DFT results

SevenNet-l3i5 (machine-learned potential) run on HfZr2NbSe8 [Pmm2, #25] finished: lowest Γ-point phonon frequency excluding acoustic modes (imaginary reported as negative) = -31.37 1/cm
PET-MAD-S 1.6 (machine-learned potential) run on ordered Sn0.3125Ge0.0625Si0.625 [P2, #3] finished: volume per atom = 24.5 Å³ per atom
PBE run on LaB6 (lanthanum hexaboride) [Pm-3m, #221] finished: Fermi-level density of states = 0.131 states/eV per atom
PBEsol run on ScAlO3 [R3c], on the lattice of InAlO3 finished: calculated Eg (direct) = 4.696 eV
Stillinger-Weber (force field) run on ordered ZnSe0.5Te0.5 [P3m1, #156] finished: polycrystalline shear modulus in the Voigt-Reuss-Hill approximation = 32.72 GPa, E_VRH = 86.15 GPa, relative energy vs. the P-4m2 polymorph = 7.89 meV per atom, ν_VRH = 0.316, polycrystalline longitudinal sound velocity = 4.722 km s⁻¹, S-wave velocity of the polycrystalline material = 2.448 km s⁻¹
r2SCAN run on BaSc2HfO6 [P4/mmm, #123], lattice fixed to that of BaAl2HfO6 (remark: doubtful) finished: mh* (harmonic average over directions) = 0.858 m0
r2SCAN+rVV10 run on Fe2PtCo [Pmmm, #47] finished: magnetization M = 2.01 μB/atom
PET-OMat-S (machine-learned potential) run on Tl5AgSe3 [P-62m, #189] finished: formation enthalpy = -0.24 eV/atom
AM05 run on GaAlO3 [Cm, #8] finished: calculated energy gap = 2.94 eV [measured: GaAlO3 (alloy, R-3c): band gap = 6.45 eV (film, XPS energy-loss onset)]
r2SCAN+rVV10 run on AlBAs2 [P-6m2, #187] (remark: doubtful: it relaxed to a cell whose proportions differ from the given one's by over 8%) finished: volume per atom = 23.1 Å³ per atom
PBE run on Y2Cr3Ge5 [C2/c] finished: formation enthalpy = -0.33 eV/atom
PBE+D3(BJ) run on W2MoS5Se [Cm, #8], under uniaxial strain of +2% in the [010] direction finished: lattice parameter a = 12.27 Å, unit-cell edge length b = 3.242 Å, cell parameter along the c axis = 9.534 Å, density ρ = 7.218 g/cc, average nearest-neighbor distance ⟨dNN⟩ = 2.412 Å, shortest W nearest-neighbour distance = 2.387 Å